First-principles data

Zn<sub>2</sub>SeTe (P-4m2) (uniaxial ε_[001] = +3%, ε<sub>⊥</sub> = 0) was studied in PBE0, where its calculated smallest direct gap equals 2.263 eV. As measured, unstrained ZnSe0.5Te0.5 (alloy, F-43m) has a band gap of 2.3 eV. Within DFT-LDA, c-boron phosphide (uniaxial strain ε = +1.2% along [111]) is found to have a calculated smallest direct gap of 3.250 eV. As measured, BP (F-43m) has a smallest direct gap of 4.25 eV (film, photo- and electroreflectance). CaF2 (Fm-3m) (at 8 GPa) was studied in HSE06@PBE, where its calculated smallest direct gap equals 10.27 eV. Experimentally, CaF2 (fluorite, Fm-3m) at ambient pressure has a smallest direct gap of 11.7 eV (single crystal, Γ15-Γ1 interband transition, above exciton peak, reflection spectra). Within HSE06@PBE, Sr<sub>2</sub>ZnN<sub>2</sub> (I4/mmm) is found to have a calculated smallest direct gap of 1.693 eV. cubic aluminum arsenide (uniaxial strain ε = +1% along [001]) was studied in GW (G0W0@PBE), where its calculated smallest direct gap equals 2.907 eV. In experiments on unstrained AlAs (F-43m), the smallest direct gap is 3.13 eV. calcium cyanamide (R-3m) was studied in DFT (PBEsol), where its calculated smallest direct gap equals 4.269 eV. Within DFT (PBE), C (Fd-3m) (+2% biaxial strain in the (001) plane) is found to have a calculated smallest direct gap of 5.134 eV. Measurements on unstrained C (diamond, Fd-3m) find a smallest direct gap of 7.3 eV (Γ25'v to Γ15c). ZB indium phosphide (at a pressure of 4 GPa) was studied in DFT (PBEsol), where its calculated smallest direct gap equals 0.834 eV. In experiments on InP (cubic (-43m), F-43m) at ambient pressure, the band gap is 1.35 eV.